{"compound": "ScRhH6", "space_group": "R-3m", "method": "DFT-PBEsol", "electronic DOS in a window of about ±0.2 eV centered on the Fermi energy [states/eV per atom]": 0.049, "Hill shear modulus [GPa]": 43.86, "modulus of elasticity (Hill average) [GPa]": 113.9, "elastic constant C11 [GPa]": 171.3, "elastic constant C12 [GPa]": 57.08, "elastic constant C13 [GPa]": 60.41}
{"compound": "SrRu₂Si₂ (strontium ruthenium silicide)", "space_group": "I4/mmm, No. 139", "method": "PET-OMAD-S (machine-learned potential)", "remark": "without LO-TO splitting", "highest phonon wavenumber at q = 0 (without LO–TO splitting) [cm⁻¹]": 387}
{"compound": "HfTaMo2", "space_group": "P4/mmm", "method": "DFT-PBEsol", "(ρλ)_avg over directions [10⁻¹⁶ Ω m²]": 5.251, "ρ0λ within the basal plane [10⁻¹⁶ Ω m²]": 5.173, "product of resistivity and electron mean free path along the c direction [10⁻¹⁶ Ω m²]": 5.415, "Voigt-Reuss-Hill Poisson ratio ν_VRH": 0.392, "vL (polycrystal) [km s⁻¹]": 4.416, "shear sound speed (polycrystalline) [km s⁻¹]": 1.861}
{"compound": "ordered Sn₀.₃₇₅Si₀.₆₂₅", "space_group": "P4̄3m, No. 215", "method": "MS1", "E_f [eV per atom]": 0.2}
{"compound": "ZnHg6Te7", "space_group": "R3m", "method": "DFT-PBEsol", "elastic constant C44 [GPa]": 13.14, "Voigt-Reuss-Hill Poisson ratio ν_VRH": 0.345, "vL (polycrystal) [km s⁻¹]": 2.858, "shear sound speed (polycrystalline) [km s⁻¹]": 1.390, "ΘD (elastic) [K]": 144.2}
{"compound": "MgLaCu₂Ge₂ (magnesium lanthanum copper germanide)", "space_group": "P3̄m1, No. 164", "method": "vdW-DF-cx", "remark": "doubtful: it includes the strain energy of another functional's geometry", "E_f [eV per atom]": -0.5}
{"compound": "ZnIn2Se4", "space_group": "P-42m", "system": "+2% biaxial strain in the (001) plane", "method": "DFT-HSE06", "out-of-plane strain ε⊥ for the (001) orientation [%]": -2.260}
{"compound": "Ga₄In₂N₂Sb₃As", "space_group": "P1, No. 1", "method": "PET-OMAD-S (machine-learned potential)", "Hill shear modulus [GPa]": 33.88, "modulus of elasticity (Hill average) [GPa]": 87.28, "largest normal-mode wavenumber at the simulation cell's Brillouin-zone center [cm⁻¹]": 586.8, "energy relative to the composition-weighted average of Ga₂InNSb₂ and Ga₂InNAs₂ in their Imm2 forms [meV/atom]": 9.355, "Voigt-Reuss-Hill Poisson ratio ν_VRH": 0.288, "vL (polycrystal) [km s⁻¹]": 4.330}
{"compound": "LaNbS₄ (lanthanum niobium sulfide)", "space_group": "C2/c, No. 15", "method": "MS1", "E_f [eV per atom]": -1.4}
{"compound": "Sn₆S₃TeSe₂", "space_group": "Cm, No. 8", "method": "BLYP", "remark": "doubtful: it relaxed to a cell whose proportions differ from the given one's by over 8%", "theoretical E_gap [eV]": 0.7}
{"compound": "Ga2AlP2As", "space_group": "P-3m1", "system": "on the lattice of In2AlP2As", "method": "DFT (LDA)", "electronic DOS in a window of about ±0.2 eV centered on the Fermi energy [states/eV per atom]": 0.509}
{"compound": "SiGeSb", "space_group": "P3̄m1, No. 164", "method": "HSE12s+SOC", "electronic DOS in a window of about ±0.2 eV centered on the Fermi energy [states/eV per atom]": 0.027}
{"compound": "In₂HfCl₂Br₄", "space_group": "C2/m, No. 12", "method": "PET-OMAD-S (machine-learned potential)", "remark": "without LO-TO splitting", "highest phonon wavenumber at q = 0 (without LO–TO splitting) [cm⁻¹]": 294}
{"compound": "rock-salt scandium nitride", "system": "+1.5% biaxial strain in the (110) plane", "method": "PET-OMat-S (machine-learned potential)", "energy relative to the unstrained structure [meV/atom]": 7.080, "⟨σ∥⟩ (tension positive) [GPa]": 6.433}
{"compound": "BaMg₂AgGe (barium magnesium silver germanide)", "space_group": "I4mm, No. 107", "method": "DFT-r2SCAN", "volume [Å3/atom]": 26}
{"compound": "Nb-Cr compound Nb₆Cr", "space_group": "C2/m, No. 12", "method": "DFT-r2SCAN", "ρ_calc [g/cm^3]": 8.455, "average nearest-neighbor distance [Å]": 2.729, "a-axis length [Å]": 10.24, "cell length b [Å]": 3.236, "c-axis length [Å]": 7.323, "β (conventional cell) [degrees]": 99.30}
{"compound": "AgZn₂InSe₄ (silver zinc indium selenide)", "space_group": "I4̄2m, No. 121", "system": "-1.5% biaxial strain in the (001) plane", "method": "PET-OMat-S+D3(BJ) (machine-learned potential)", "remark": "without LO-TO splitting", "highest phonon wavenumber at q = 0 (without LO–TO splitting) [cm⁻¹]": 223}
{"compound": "ordered ReS₁.₂Se₀.₈", "space_group": "Cm, No. 8", "method": "rVV10", "volume [Å3/atom]": 20}
{"compound": "ZrPtGe (zirconium platinum germanide)", "space_group": "P6̄m2, No. 187", "method": "HSEsol", "electronic DOS in a window of about ±0.2 eV centered on the Fermi energy [states/eV per atom]": 0.292, "average band velocity magnitude at EF [10⁵ m/s]": 6.939}
{"compound": "PtAu", "space_group": "P-3m1", "method": "BEEF-vdW", "electronic DOS in a window of about ±0.2 eV centered on the Fermi energy [states/eV per atom]": 0.991, "average band velocity magnitude at EF [10⁵ m/s]": 4.166, "ħω_p (directional average) [eV]": 6.176, "free-carrier plasma energy in the ab plane [eV]": 6.460, "intraband plasma energy for polarisation parallel to the c axis [eV]": 5.565, "(ρλ)_avg over directions [10⁻¹⁶ Ω m²]": 8.266}
{"compound": "Sn3PO4F3", "space_group": "R3", "method": "DFT-HSE06", "theoretical min. direct gap [eV]": 4.833, "experiment": "optical gap 4.31 eV (at room temperature, by diffuse reflectance, on a powder)"}
{"compound": "ordered Sn₀.₅Ge₀.₅", "space_group": "P3̄m1, No. 164", "system": "-0.8% biaxial strain in the (0001) plane", "method": "GFN1-xTB (tight binding)", "volume [Å3/atom]": 28}
{"compound": "KSbSe₂", "space_group": "C2/c, No. 15", "method": "DFT-r2SCAN", "directionally averaged hole effective mass (harmonic mean) [mₑ]": 1.127}
{"compound": "YCuSe2", "space_group": "C2/m", "method": "DFT-PBEsol", "remark": "doubtful", "εs": 17}
{"compound": "HfZrB2", "space_group": "Amm2", "method": "DFT (LDA)", "theoretical E_gap [eV]": 0.0}
{"compound": "Pb₄Cd₂S₃Se₃", "space_group": "C2/m, No. 12", "system": "+0.75% uniaxial strain along [010]", "method": "DFT-HSE06", "theoretical min. direct gap [eV]": 1.129, "energy relative to the unstrained structure [meV/atom]": 0.315, "applied uniaxial stress (σ > 0 for tension) [GPa]": 0.519}
{"compound": "NbV2CN2", "space_group": "Amm2", "system": "on the lattice of NbMo2CN2", "method": "DFT-PBEsol", "electronic DOS in a window of about ±0.2 eV centered on the Fermi energy [states/eV per atom]": 0.644, "ħω_p (directional average) [eV]": 3.053, "(ρλ)_avg over directions [10⁻¹⁶ Ω m²]": 13.12}
{"compound": "HfNCl", "space_group": "Pmmn", "method": "PET-OMAD-S+D3(BJ) (machine-learned potential)", "volume [Å3/atom]": 18}
{"compound": "ordered CdSe₀.₂Te₀.₈", "space_group": "I4̄m2, No. 119", "method": "Stillinger-Weber (force field)", "Hill shear modulus [GPa]": 21.51, "modulus of elasticity (Hill average) [GPa]": 55.60, "elastic constant C11 [GPa]": 75.19, "elastic constant C12 [GPa]": 25.02, "elastic constant C13 [GPa]": 33.39, "elastic constant C33 [GPa]": 67.29}
{"compound": "CsAlS2", "space_group": "C2/c", "method": "MACE-MPA-0 (machine-learned potential)", "lowest zone-centre optic mode frequency (negative when imaginary) [cm⁻¹]": 25.55}
{"compound": "HgAl₂Te₄ (mercury aluminum telluride)", "space_group": "P4̄2m, No. 111", "method": "B3LYP", "theoretical min. direct gap [eV]": 1.932}
{"compound": "AgSc₃As₂Se₂", "space_group": "P4̄m2, No. 115", "method": "DFT-PBEsol", "elastic constant C13 [GPa]": 53.54, "elastic constant C33 [GPa]": 55.46, "elastic constant C44 [GPa]": 7.72, "Voigt-Reuss-Hill Poisson ratio ν_VRH": 0.446, "vL (polycrystal) [km s⁻¹]": 3.915, "shear sound speed (polycrystalline) [km s⁻¹]": 1.221}